Computed values

With HSE, we obtain for AlGaBaO4 in P21, monoclinic a theoretical energy band gap of 5.44 eV.
Calculations on Hf2La2O7 pyrochlore with HSE yield a theoretical energy band gap of 5.95 eV. Measurements on Hf2La2O7 (Fd-3m) find a band gap of 5.6 eV (film, photoconductivity).
Calculations on AlLiC in P63mc, hexagonal with HSE06+D3 yield a theoretical energy band gap of 2.60 eV.
Calculations on Heusler SnNi2Li with r²SCAN yield a theoretical energy band gap of 0.00 eV.
Calculations on HfPbO3 in R3c, rhombohedral with G0W0 with spin-orbit coupling yield a theoretical energy band gap of 4.23 eV. Experiment gives HfPbO3 (perovskite, Pbam) a band gap of 3.4 eV (optical measurement).
Calculations on B2PN in I-42d, tetragonal with an optimally tuned hybrid yield a theoretical energy band gap of 3.57 eV.
With HSE, we obtain for SnGe2Te3 in P3m1, trigonal a theoretical energy band gap of 0.00 eV.
With r²SCAN, we obtain for Ga2Cu2Ba in I4/mmm, tetragonal a theoretical energy band gap of 0.00 eV.
Calculations on Pt3NiP8 in R-3, rhombohedral with r²SCAN yield a theoretical energy band gap of 0.31 eV.
Calculations on Be3HgF6 in Cm, monoclinic (spin-restricted) with r2SCAN+rVV10 yield a theoretical energy band gap of 3.98 eV.
Calculations on wurtzite CdSe in P63mc with r²SCAN yield a theoretical energy band gap of 1.10 eV. Experiment gives it a band gap of 1.7 eV (300 K).
With r2SCAN+U, we obtain for Ni3MgO4 in I4/mmm, tetragonal a theoretical energy band gap of 3.51 eV.
With r2SCAN+rVV10, we obtain for BaCsP in Pbcn, orthorhombic a theoretical energy band gap of 1.55 eV.
With an optimally tuned hybrid with spin-orbit coupling, we obtain for Al2CdSiN4 in Pmn21, orthorhombic a theoretical energy band gap of 4.30 eV.
With r²SCAN, we obtain for Ga3Pt12Sb in P4/mmm, tetragonal a theoretical energy band gap of 0.00 eV.
With HSE06+D3, we obtain for Cd2AsI in Pbam, orthorhombic a theoretical energy band gap of 1.67 eV.
Calculations on GaGeSiP in R3m, rhombohedral with TASK yield a theoretical energy band gap of 1.30 eV.
Calculations on CsHf6O2C3N6F15 in Cm, monoclinic with r2SCANh yield a theoretical energy band gap of 4.69 eV.
With r2SCAN+U+rVV10, we obtain for Ni4CuO5 in C2/m, monoclinic a theoretical energy band gap of 1.45 eV.
Calculations on CuRb3O2F2 in Immm, orthorhombic with HSEsol yield a theoretical energy band gap of 3.15 eV.
Calculations on Tl2BaSnTe4 in P-421c with G0W0 with spin-orbit coupling yield a theoretical energy band gap of 0.92 eV.
Calculations on Co2Ge3Te3 in R-3, rhombohedral with HSE yield a theoretical energy band gap of 0.84 eV.
With r²SCAN, we obtain for Tl2TiTa2WO11 in C2/c a theoretical energy band gap of 1.69 eV.
With HSE, we obtain for Ru2Sr2O7 in Cmc21, orthorhombic a theoretical energy band gap of 1.94 eV.